* Ge3Si5 (P3m1, #156), -1% biaxial strain in the (0001) plane: GFN1-xTB (tight binding) volume 22.5 Å³/atom
* ferroelectric LiNbO3: revPBE volume 11.2 Å³/atom; vs measured: volume 10.55 Å³/atom (diffraction)
* KLaHfNbO6 (F-43m, #216), at 2.5 GPa: PBEsol volume 13.1 Å³/atom
* Fe5Co4Pt2Ni3 (P4mm), -3% uniaxial strain along [001]: PBE volume 12.0 Å³/atom